Calculated properties

In experiments on HgTe (F-43m), the volume is 33.50 Å³/atom (diffraction). WC gives wurtzite HgTe a volume of 34.6 Å³ per atom. As measured, CaAs (P-62m) has a volume of 26.39 Å³/atom (diffraction). MACE-MPA-0 (machine-learned potential) predicts that CaAs (#189) has a volume of 26.5 Å³ per atom. SevenNet-l3i5 (machine-learned potential) predicts that U3Si2C2 (#139) has a volume of 16.0 Å³ per atom. DFT (r2SCAN) predicts that Zn2PdY3 (#123) (-2.4% uniaxial deformation along [001]) has a volume of 22.0 Å³ per atom.